First-principles data

r2SCAN run on PtPb (space group P63/mmc) finished: volume per atom = 22.3 A^3/atom [measured: volume 21.49 Å³/atom (diffraction)]
HSE06 run on CaB₃C₄N (space group Amm2) finished: volume per atom = 11.6 A^3/atom
PBEsol run on Sc₂GaO₃(BO₃) (space group C2/m) finished: volume per atom = 11.1 A^3/atom
rev-vdW-DF2 run on Sb₂TeSe₂ (space group P3m1) finished: volume per atom = 29.6 A^3/atom [measured: Sb2TeSe2 (R3m): volume 28.79 Å³/atom (diffraction)]